DFT results

Crystal & Space group & Case & Functional & Remark & Result & lab value \\
\hline
Sn2Pt2S7Se & Cm & ultrathin sheet, number of layers: 2 & PET-OMat-S+D3(BJ) (machine-learned potential) & - & cleaving energy 0.4 J m-2 & - \\
Cu2AlGaO4 & P-3m1 & (11-20)-oriented surface, d_slab = 7.4 Å & HSE & - & computed E_gap 2.3 eV & bulk CuAl0.5Ga0.5O2 (alloy, R-3m): band gap 2.84 eV (optical absorption) \\
AlGaAs2 & Cm & (010)-oriented surface, d_slab = 17.9 Å & MACE-MPA-0+D3(BJ) (machine-learned potential) & - & E_surf 0.8 J m-2 & - \\
CsRb3As4O8 & Pm & - & SCAN & doubtful: it includes the strain energy of another functional's geometry & energy relative to the composition-weighted average of RbAsO2 and CsAsO2 in their Pbcm forms 5.251 meV per atom & - \\
Al3As2Sb & I-4m2 & - & GGA-PBEsol & - & hole eff. mass (directional harmonic avg.) 0.207 m_e & - \\
BaSeS3 & P21/m & (100) surface, 16.3 Å film & HSE06@PBE & - & computed E_gap 1.9 eV & - \\
SnGeO4 & I41/a & (001)-oriented surface, d_slab = 5.5 Å & PBEsol+D3 & - & electron affinity 6.5 eV & - \\
Ga5AlSbP5 & Cm & - & PET-MAD-S 1.6 (machine-learned potential) & - & bulk modulus B 72 GPa & - \\